1. tetragonal RbHg₂AsBr₂ (P4̄m2, No. 115): r2SCAN+rVV10 calculated minimum vertical gap between the valence and conduction bands 0.86 eV
2. LiAlTe2 (I-42d), carriers: holes: a thermal average over PBEsol's bands (fitted to HSE06's, with spin-orbit coupling) hole transport effective mass m*σ from HSE06 bands 0.646 m0
3. tetragonal AuTh₂N₂ (I4/mmm, No. 139): DFT-r2SCAN lowest plasma frequency ωp along any direction 0.98 eV, maximum plasma frequency over all directions 4.06 eV, root mean square Fermi velocity 5.45 10⁵ m/s, ρλ 24.1 10⁻¹⁶ Ω m², resistivity–mean free path product along the most favorable axis 16.5 10⁻¹⁶ Ω m², worst-axis ρλ product 282.9 10⁻¹⁶ Ω m²
4. RhHg2 (P4/mmm): PBEsol with the coupling to phonons electronic specific heat coefficient γ 2.55 mJ/(mol K²)
5. tetragonal CaNi₂As₂ (I4/mmm, No. 139): DFT-PBE formation energy -0.7 eV atom⁻¹
6. tetragonal Sr₂CuInO₃S (P4/nmm, No. 129): DFT-HSE06 calculated minimum vertical gap between the valence and conduction bands 2.01 eV; vs observed: band gap 2.29 eV (powder, diffuse reflectance)
7. ScZnAl2 (P4/mmm): isotropic Eliashberg theory in r2SCAN r2SCAN superconducting transition temperature from isotropic Eliashberg theory 0.0 K
8. monoclinic BiCuO₂ (P2₁/m, No. 11): DFT-r2SCAN formation energy -1.0 eV atom⁻¹
9. monoclinic lanthanum sulfate (C2/c, No. 15): r2SCAN, of the electrons alone, at long wavelengths optical refractive index 1.656, birefringence 0.051
10. triclinic RbAu(IO₃)₄ (P1, No. 1): DFT-r2SCAN volume per atom 17 Å3/atom; vs observed: RbAu(IO3)4 (C2): volume 16.34 Å³/atom (293 K, diffraction)
11. orthorhombic ScIrSi (Pnma, No. 62): r2SCAN, from the Fermi surface average plasma frequency 1.91 eV
12. hexagonal thallium indium diselenide (P6₃/mmc, No. 194): DFT-r2SCAN high-frequency dielectric constant 10.63, frequency of the lowest-lying optical mode 32 cm^-1, highest optical phonon frequency for q → 0 including the nonanalytic term 204 cm^-1, highest principal index of refraction 3.56, average transverse effective charge of indium 4.26 e